POFCl2 in P2_1/c by evGW0@PBEsol -> calculated direct band gap 9.303 eV
Ag2Ge4Sb5As in Cm by SevenNet-0 (machine-learned potential) (remark: without LO-TO splitting) -> highest-frequency Γ mode without LO–TO splitting 210 cm-1
InCu3Au2 in P-62m by HISS -> calculated energy band gap 0.00 eV
InCuAg2 in Imm2 by MS-PBEl -> electronic DOS in a window of about ±0.2 eV centered on the Fermi energy 0.284 states/eV per atom, Fermi-surface average of v_F 12.48 10⁵ m/s
PdK2S2 in Cmc2_1 by revPBE0 -> bulk modulus 33 GPa
InGaAs2 in Cm by MACE-MPA-0 (machine-learned potential) (remark: without LO-TO splitting) -> highest-frequency Γ mode without LO–TO splitting 235 cm-1
SnMgAg in I4mm, in the AgInSn lattice by r²SCAN+SOC -> electronic DOS in a window of about ±0.2 eV centered on the Fermi energy 0.358 states/eV per atom
InGa4N5 in Immm by GGA-PBEsol -> hole conductivity effective mass (directional harmonic mean) 0.610 m_0, G_H 130.6 GPa, Young's modulus (Voigt–Reuss–Hill average) 325.7 GPa, frequency of the highest optical mode at Γ in the computed cell 628.0 cm-1, ν (Hill average) 0.247, longitudinal acoustic velocity (polycrystalline average) 7.131 km s⁻¹
BrCl in Cmcm, +1% biaxial strain in the (100) plane by rVV10 (remark: doubtful: it relaxed to a cell whose proportions differ from the given one's by over 8%; without LO-TO splitting) -> highest-frequency Γ mode without LO–TO splitting 257 cm-1
Sr3AsIBr2 in P4/mmm by DFT-LDA -> hole conductivity effective mass (directional harmonic mean) 0.315 m_0, G_H 20.79 GPa, Young's modulus (Voigt–Reuss–Hill average) 52.19 GPa, C11 87.20 GPa, C12 7.13 GPa
In2Cd2O5 in R3m by HSE06 hybrid DFT -> calculated energy band gap 1.60 eV
Ga2Fr2P2O in C2/m by GGA-PBEsol -> hole conductivity effective mass (directional harmonic mean) 1.805 m_0, G_H 22.03 GPa, Young's modulus (Voigt–Reuss–Hill average) 53.86 GPa, ν (Hill average) 0.222, longitudinal acoustic velocity (polycrystalline average) 3.137 km s⁻¹
KBiF4 in P4/mmm by GGA-PBEsol -> electron effective mass 0.52 m_0
WTi5Sb2 in P-4m2 by mBEEF -> calculated energy band gap 0.00 eV
W2V in I4/mmm, +4.5% shear, axes [001] and [110] by optB88-vdW -> electronic DOS in a window of about ±0.2 eV centered on the Fermi energy 0.472 states/eV per atom, Fermi-surface average of v_F 6.710 10⁵ m/s, energy relative to the unstrained structure 9.154 meV/atom, shear stress τ 4.194 GPa
AlGaCaS4 in Cmcm by HSE06 hybrid DFT -> mean atomic volume 22.9 A^3/atom
Ca3S2Te in P-3m1, -1.5% equibiaxial strain in (0001) by PET-OMat-S (machine-learned potential) -> energy relative to the unstrained structure 3.503 meV/atom, average in-plane stress (tensile positive) -1.461 GPa
Be3CdS3Se in Pmm2 by r2SCAN meta-GGA -> mean atomic volume 17.5 A^3/atom
Sn2AgMgSr in I-4m2, uniaxial ε_[001] = +3%, ε_⊥ = 0 by r2SCAN meta-GGA (remark: without LO-TO splitting) -> highest-frequency Γ mode without LO–TO splitting 223 cm-1
ZnPSe3 in R-3 by r²SCAN+D3(BJ) -> electron effective mass 0.20 m_0
SnNiLuLi in F-43m, +1% equibiaxial strain in (001) by r2SCAN meta-GGA -> calculated direct band gap 0.980 eV
SnCu2S3 in Imm2, -2% equibiaxial strain in (001) by GGA-PBEsol -> mean atomic volume 19.3 A^3/atom [experiment: unstrained SnCu2S3 (Cc): volume = 20.06 Å³/atom (293 K, diffraction)]
Zr3MgP in Pm-3m by HSE06 hybrid DFT -> calculated energy band gap 0.00 eV
SnNbZr in I4/mmm by MACE-MPA-0 (machine-learned potential) -> enthalpy of formation -0.41 eV atom⁻¹